Computed values

compound & space group & case & experimental value & method & remark & result \\
\hline
CuZnMoO$_{5}$ (copper zinc molybdenum oxide) & C2/m & - & - & r2SCAN+U & - & maximum local magnetic moment 0.70 μB; net magnetization 0.00 T; energy advantage of parallel spin alignment over the best alternative arrangement -8 meV per magnetic atom \\
As2O5 & P212121 & temperature: 300 & - & Boltzmann equation in PET-MAD, on a structure that the potential relaxed and DFT didn't & - & mean lattice thermal conductivity κ$_{L}$ at 300 K (BTE, machine learning potential) 6.01 W/mK; κ$_{L}$ along the highest-κ$_{L}$ direction (BTE, MLIP, 300 K) 11.92 W/mK; MLIP-BTE phonon thermal conductivity at 300 K, minimised over all directions 2.63 W/mK; lattice thermal conductivity anisotropy ratio κ$_{max}$/κ$_{min}$ at 300 K (BTE, machine-learned potential) 4.54; Tr(κ$_{L}$)/3 of the isotope-pure crystal at 300 K from the phonon Boltzmann equation with an ML interatomic potential 6.02 W/mK; average fractional linewidth Γ/ω at T = 300 K from the phonon BTE with an ML potential 1.39 % \\
FeCr$_{2}$Se$_{4}$ (iron chromium selenide) & C2/m & (001) surface plane & - & r²SCAN & - & specific surface energy 0.4 J m-2 \\
Cu$_{2}$BeGeTe$_{4}$ & I$\bar{4}$ & - & - & r²SCAN & - & computed Kane parameter E$_{p}$ for the transition across the lowest direct bandgap 1.71 eV \\
KAg$_{2}$AsO$_{4}$ & I$\bar{4}$2m & gap: HSE06, wavelength: 589, thickness: 500 & - & an independent-particle absorption spectrum (r2SCAN, shifted to HSE06's gap) & - & computed offset of the absorption edge above E$_{g}$ 1.01 eV; index of refraction n for 589 nm light 1.93; 589 nm birefringence 0.037 \\
Cd2SnSiN4 & Pmn21 & (110) surface & - & r²SCAN & - & specific surface energy 1.4 J m-2 \\
Sr$_{3}$Pd$_{2}$P$_{3}$ (strontium palladium phosphide) & Cmcm & - & - & r²SCAN & - & mean atomic volume 23 Å^3/atom \\
nickel tungsten oxide & P2/c & - & formation enthalpy = -270.9 kcal/mol (298 K) & HSE & - & ΔH$_{f}$ -2.0 eV/atom \\
AgAl$_{3}$As$_{2}$Se$_{2}$ & P$\bar{4}$m2 & - & - & an optimally tuned hybrid (PBE-based) & - & tuned short-range Hartree–Fock exchange fraction 36.0 %; spread of the Wannier function used for tuning 2.35 Å² \\
intermetallic K$_{3}$AuSn$_{4}$ & Pmmn & (110) surface plane & - & r2SCAN+rVV10 & - & valence band maximum below the vacuum level 2.7 eV \\
ZrSnTe$_{4}$ (zirconium tin telluride) & Cmc2$_{1}$ & - & - & HSE06+D3 & - & computed E$_{g}$ (direct) 0.46 eV; theoretical density 6.85 g/cm3; E$_{hull}$ (compound itself excluded from the hull) 27 meV atom⁻¹ \\
Ca2ScTaO6 & P21/c & - & - & r2SCAN with the gap of HSE06, with independent particles & - & largest principal refractive index in the long-wavelength limit 2.01; Wemple–DiDomenico oscillator energy 9.5 eV \\
Ba$_{2}$MnO$_{3}$ (barium manganese oxide) & C2/c & - & - & r2SCAN+U & - & maximum local magnetic moment 3.85 μB; net magnetization 0.00 T; energy advantage of parallel spin alignment over the best alternative arrangement -91 meV per magnetic atom \\
RbLaSi(CN$_{2}$)$_{4}$ & I$\bar{4}$ & - & - & HSE & - & computed E$_{g}$ (direct) 5.92 eV \\
beryllium dihydroxide & P2$_{1}$2$_{1}$2$_{1}$ & - & - & r²SCAN & - & m*$_{DOS}$,e 0.54 m0; hole density-of-states effective mass 3.95 m0; smallest splitting between the lowest and next conduction bands near the conduction band minimum 2.69 eV; lightest principal electron mass 0.53 m0; electron effective mass in the heaviest direction 0.55 m0; abs(E$_{c}$↑ − E$_{c}$↓) 0.00 eV \\
SrRh$_{6}$As$_{4}$ (strontium rhodium arsenide) & P$\bar{6}$m2 & - & volume = 15.66 Å³/atom (diffraction) & r²SCAN & - & mean atomic volume 16 Å^3/atom \\
SrPtCd & Pnma & - & - & r2SCAN, from the Fermi surface & - & ⟨ω$_{p}$⟩ 3.98 eV \\
CdInPS & R3m & - & - & G0W0 with spin-orbit coupling & - & computed E$_{g}$ 1.6 eV \\
CaFeSi$_{4}$O$_{10}$ & P4/ncc & - & - & r2SCAN+U & the magnetic order is undecided & maximum local magnetic moment 3.45 μB; net magnetization 0.22 T; energy advantage of parallel spin alignment over the best alternative arrangement 0.0 meV per magnetic atom \\
Dion–Jacobson layered perovskite CsBa$_{2}$Ta$_{3}$O$_{10}$ & - & - & - & r2SCANh, of the electrons alone, at long wavelengths & - & optical anisotropy Δn 0.083; refractive index n 1.973 \\
Th$_{5}$BS$_{4}$ & I4/m & - & - & r²SCAN & - & theoretical density 9.22 g/cm3; E$_{hull}$ (compound itself excluded from the hull) 9 meV atom⁻¹; cohesive energy E$_{c}$ 6.51 eV/atom; DOS at the Fermi level 0.50 per eV per atom \\
Ag2MgSiS4 & I-42m & - & - & r²SCAN & - & G-modulus 18 GPa; elastic modulus 49 GPa \\
intermetallic Pd$_{6}$AgHg$_{5}$ & P2/m & - & - & r²SCAN & - & bulk modulus K 131 GPa \\
Cs$_{2}$Pd$_{3}$Se$_{4}$ (cesium palladium selenide) & Fmmm & - & - & r2SCAN+rVV10 & - & bulk modulus K 26 GPa \\